DFT results

compound & symmetry & case & method & remark & result & experimental value \\
\hline
Pt3 Si3 Ti2 Zr1 & P3m1 & biaxially strained by -1% in the (0001) plane & SCAN+rVV10 & - & average volume per atom 17.0 A^3/atom & - \\
Fr2S3 & Cmc21 & - & PET-MAD-S 1.6+D3(BJ) (machine-learned potential) & - & average volume per atom 36.1 A^3/atom & - \\
Ag1 Cu2 Pd3 & P-3m1 & - & PBEsol & - & ΔHf -0.06 eV/atom & - \\
Al2 Ba1 Ga2 O8 Sr1 & P-3 & biaxially strained by +0.5% in the (0001) plane & DD-RSH-CAM & - & calculated VBM–CBM gap 7.45 eV & - \\
tetragonal CaWO4 & - & shear strain of +2.25% between the [001] and [110] directions & r²SCAN & - & lowest Γ-point phonon frequency excluding acoustic modes (imaginary reported as negative) 84.43 cm-1; direction-averaged optical dielectric constant 3.606; long-wavelength index of refraction (isotropic average) 1.899 & unstrained CaWO4 (scheelite, I41/a): electronic permittivity 3.65 (in the basal plane), refractive index 1.92 (at 589 nm, mean index) \\
zircon-type LuVO4 & I41/amd & biaxially strained by +0.8% in the (001) plane & PBEsol & without LO-TO splitting & highest-frequency Γ mode without LO–TO splitting 897 cm-1 & unstrained LuVO4 (I41/amd): highest zone-centre phonon 899 cm⁻¹ (Raman) \\
HgTe & P3221 & -1% biaxial strain in the (11-20) plane & AM05 & - & average volume per atom 28.0 A^3/atom & unstrained HgTe (F-43m): volume 33.85 Å³/atom (diffraction) \\
Co2 Mo1 Ta1 W2 & Fmm2 & with the lattice vectors of TaNb2MoCo2 & r²SCAN & - & mean nearest-neighbour distance 2.541 angstrom; average distance from the W site to its 15 nearest neighbors 2.948 angstrom & - \\
Ac2SH4 & R-3m & - & PBEsol & - & elastic stiffness c13 33.69 GPa; elastic stiffness c33 119.2 GPa; elastic stiffness c44 29.30 GPa; VRH Poisson's ratio 0.260; longitudinal sound velocity vl (polycrystalline) 4.127 km/s; shear sound speed (polycrystalline) 2.352 km/s & - \\
Cs1 F6 Hg1 In1 & P312 & - & PBEsol & - & lowest Γ-point phonon frequency excluding acoustic modes (imaginary reported as negative) 49.18 cm-1; direction-averaged optical dielectric constant 2.264; long-wavelength index of refraction (isotropic average) 1.505; Δn (ne − no) -0.088 & - \\
hexagonal FeGe & P6/mmm & under uniaxial strain of -1.2% in the [1-100] direction & r2SCAN+rVV10 & - & net magnetic moment μ 1.08 μB/atom & unstrained FeGe (cubic B20, P213): saturation moment per atom 0.5 μB \\
Cu1 Mg1 Sc2 & P4/mmm & - & HSE06 & - & lowest Γ-point phonon frequency excluding acoustic modes (imaginary reported as negative) 134.9 cm-1 & - \\
O2 Si1 & P-3m1 & - & rVV10 & - & average volume per atom 9.7 A^3/atom & O2 Si1 (P3221): volume 12.55 Å³/atom (diffraction) \\
In1 O4 Ta1 & Cmmm & - & PBEsol & - & shear modulus (VRH average) 79.70 GPa; E_VRH 209.7 GPa; VRH Poisson's ratio 0.316; longitudinal sound velocity vl (polycrystalline) 6.066 km/s; shear sound speed (polycrystalline) 3.148 km/s & - \\
BeCdSe2 & Pmn21 & - & PBEsol & - & effective mass of electrons 0.15 m0 & - \\
K3RbAu2P2 & Pm & - & SevenNet-l3i5 (machine-learned potential) & - & average volume per atom 30.1 A^3/atom & - \\
InGaAsSb & P21/m & on the lattice of InGaPSb & PBEsol & - & mean nearest-neighbour distance 2.630 angstrom; average distance from the As site to its 5 nearest neighbors 2.588 angstrom & - \\
4H-Cu & - & - & r²SCAN & - & D_calc 9.226 g/cm^3; mean nearest-neighbour distance 2.523 angstrom; unit-cell edge length a 2.523 angstrom; lattice parameter c 8.297 angstrom; smallest separation between any copper atom and another atom 2.523 angstrom & Cu (Fm-3m): density 8.93 g/cm³ (wire) \\
Cd4 S3 Te1 & Cm & under uniaxial strain of -1.5% in the [100] direction & Stillinger-Weber (force field) & - & lowest Γ-point phonon frequency excluding acoustic modes (imaginary reported as negative) 75.06 cm-1 & - \\
Pt5 Zn3 & R-3m & - & LDA & doubtful: it includes the strain energy of another functional's geometry & ΔHf -0.38 eV/atom & - \\
FeAuF6 & R-3 & -1.6% biaxial strain in the (10-10) plane & HSE06 & - & lattice parameter c 13.69 angstrom; D_calc 5.347 g/cm^3; mean nearest-neighbour distance 1.941 angstrom; shortest bond length from Fe to its first coordination sphere 1.919 angstrom; maximum distance from Fe to its first-shell neighbors 1.922 angstrom; out-of-plane strain ε⊥ for the (10-10) orientation 0.820 % & - \\
TiS & P63/mmc & +4.5% shear strain between [11-20] and [1-100] & HSE06 & - & calculated VBM–CBM gap 0.00 eV & - \\
Cd3 Mg3 Se1 Te5 & P3m1 & - & PBEsol & doubtful & direction-averaged optical dielectric constant 6.823; lattice thermal conductivity at 300 K, averaged over x, y and z 3.786 W/(m·K); lattice thermal conductivity perpendicular to the c axis at 300 K 4.364 W/(m·K); lattice thermal conductivity κL along c at 300 K 2.631 W/(m·K); orientation-averaged phonon thermal conductivity at 300 K for isotopically pure material 3.860 W/(m·K); long-wavelength index of refraction (isotropic average) 2.612 & - \\
Ca3PbF8 & Pm-3m & - & r²SCAN & - & unit-cell edge length a 5.569 angstrom; D_calc 4.610 g/cm^3; mean nearest-neighbour distance 2.393 angstrom; shortest bond length from F to its first coordination sphere 2.384 angstrom; maximum distance from F to its first-shell neighbors 2.885 angstrom & - \\